SnCs2I6(111) surface in Fm-3m, 6.7 Å thick by GGA-PBEsol -> electron affinity (EA) 5.13 eV
Al6AgCo3Ru2 in P-3m1, Cd replacing Al (next to 3 Ag, 6 Al, 4 Co and 1 Ru), 5.56% Cd substitution by GGA-PBE -> a 4.201 Å, lattice parameter c 10.43 Å, average distance from the impurity site to the 14 nearest atoms 2.842 Å, lattice volume change on a per-atom basis 1.507 %
Bi2Sb2TeSe5, atomically thin sheet by PBE+D3(BJ) (remark: doubtful: it includes the strain energy of another functional's geometry) -> heat of formation -0.22 eV atom⁻¹
Hf3Ge2 in P4/mbm, neutral missing Ge atom, Ge-rich environment, 30 atoms per supercell by MACE-MPA-0 (machine-learned potential) -> formation energy 2.93 eV
rocksalt CsCl(001) surface in Fm-3m, 10.3 Å thick by GGA-PBEsol -> surface energy γ 0.10 J/m²
Ag2CO3 in P21/m, (001) surface, 9.8 Å film by GGA-PBE -> electron affinity (EA) 5.07 eV
Al4Ni3(001) surface in C2/m, 13.6 Å thick by vdW-DF2 (remark: doubtful) -> N(E) within ~0.2 eV of EF 0.490 states/eV per atom
CuScS2 in P3m1 by MACE-MPA-0 (machine-learned potential) -> heat of formation -1.29 eV atom⁻¹
PbSi3Sn4 in Cm by PET-OMat-S (machine-learned potential) -> incompressibility 44 GPa
antiperovskite La3InN in Pm-3m, neutral N vacancy, 40-atom cell, from the pure elements by GGA-PBEsol -> formation energy 3.72 eV
MgZnO2 in Pmn21, (100) surface, 8.2 Å film by GGA-PBEsol -> electron affinity (EA) 3.61 eV
Ga6InAlN8 in P1 by PBEsol+D3 (remark: doubtful: it includes the strain energy of another functional's geometry) -> ΔH_mix relative to InGa3N4 (Cm) and AlGa3N4 (Cm) 0.782 meV atom⁻¹
Ti3AlC2 in P63/mmc by r²SCAN (remark: doubtful: the average over energy may be far from the value at the Fermi level itself, and can even change the other way) -> N(E) within ~0.4 eV of EF 0.292 states/eV per atom
GdN(001) surface in Fm-3m, 19.9 Å thick by SevenNet-l3i5 (machine-learned potential) -> surface energy γ 0.80 J/m²
trirutile Ta2MgO6 by GGA-PBE -> calculated minimum direct energy gap 2.977 eV; vs experiment: band gap = 4.28 eV (absorption edge in optical transmission)
Fe2GeSi in P-6m2 by WC -> net spin moment 0.56 Bohr magnetons per atom; vs experiment: FeSi0.5Ge0.5 (alloy, cubic FeSi type, P213): saturation moment per atom = 0.1 μB (polycrystal, 5 K, spontaneous moment, SQUID magnetometry)
ZnO(110) surface in F-43m, 9.8 Å thick by PBE0@PBE -> ionization potential 7.90 eV; vs experiment: ZnO (P63mc): ionisation energy = 7.82 eV (photoemission threshold)
Al3InC3 in P-6m2 by r²SCAN -> heat of formation 0.18 eV atom⁻¹
1T-TiSe2 in P-3m1 by PBE+D3(BJ) -> mean atomic volume 20.5 Å³ per atom; vs experiment: volume = 21.60 Å³/atom (diffraction)
Sn2RbKO3 in R-3m, neutral missing K atom, supercell size: 28 atoms, reference: pure elements by MACE-MPA-0+D3(BJ) (machine-learned potential) -> formation energy 2.14 eV
MoN in P63/mmc, W replacing Mo (site 1 of 2), 25% W substitution by LDA -> N(E) within ~0.4 eV of EF 0.375 states/eV per atom
Cu4Al3 in R-3m, (11-20) surface, 5.4 Å film by r²SCAN (remark: doubtful: it includes the strain energy of another functional's geometry) -> surface energy γ 1.30 J/m²
MnFeNi2 in Pmmm by optB88-vdW -> N(E) within ~0.2 eV of EF 0.893 states/eV per atom, average electron speed at the Fermi level 3.017 10⁵ m/s, electron spin polarization in an energy window around EF -44.51 %, largest single-site spin moment (m_max) 3.334 μ_B
AlBP2(11-20) surface in P3m1, 7.0 Å thick by GGA-PBE (remark: doubtful: it includes the strain energy of another functional's geometry) -> surface energy γ 0.54 J/m²